Simulation summary

tetragonal ordered CaPd2As1.5Sb0.5 (P-4m2, tetragonal) by HSE06 (remark: doubtful: it includes the strain energy of another functional's geometry) => formation enthalpy -0.83 eV/atom
monoclinic C6H10F6N2Si (P2/c, monoclinic), under an applied pressure of 4 GPa by r²SCAN+D3(BJ) => conduction-band effective mass 1.74 m₀
orthorhombic ordered YGa2Sc0.5Al0.5N4 (Amm2, orthorhombic), -3% [001] uniaxial strain, lateral dimensions fixed by r2SCAN => median optical transition energy 6.589 eV
rhombohedral titanium chromium telluride (Ti3CrTe6) (R-3, rhombohedral) by PBEsol => lowest optical phonon frequency at Γ (imaginary shown as negative) 85.84 cm^-1
CrTeBr (R3m) by PBEsol+DMFT => long-time d-shell moment in the paramagnet (maximum over sites) 3.581 μ_B, maximum instantaneous local moment of a d shell 3.764 μ_B
orthorhombic barium copper titanium sulfide (BaCu2TiS4) (I222, orthorhombic), under an applied pressure of 1.5 GPa by AM05 => theoretical minimum direct band gap 0.626 eV
tetragonal KMnOSe (P4/nmm, tetragonal) by HSE06 (remark: not the ground state) => magnetization M 1.00 μ_B/atom
tetragonal ZrRuCoGa intermetallic (P4/nmm, tetragonal) by r2SCAN => near-Fermi-level density of states (DOS, window half-width ≈ 0.4 eV) 0.459 states/eV per atom, spin polarization near the Fermi level -7.95 %
Cd3Hg2S4Te (Imm2) by HSE06 => theoretical minimum direct band gap 0.747 eV
B4 MgO by PET-OMat-S+D3(BJ) (machine-learned potential) => average volume per atom 11.9 A^3/atom; vs measured: MgO (Fm-3m): volume = 9.35 Å³/atom (300 K, diffraction)
orthorhombic ordered PbSe0.625S0.125Te0.25 (F222, orthorhombic) by HSE06 => theoretical Eg 0.67 eV
monoclinic strontium manganese chloride (SrMnCl4) (P2/m, monoclinic), magnetic ordering: UUD by WC => maximum site-projected spin moment 4.383 μ_B, E − E(FM start) -0.442 meV per Mn atom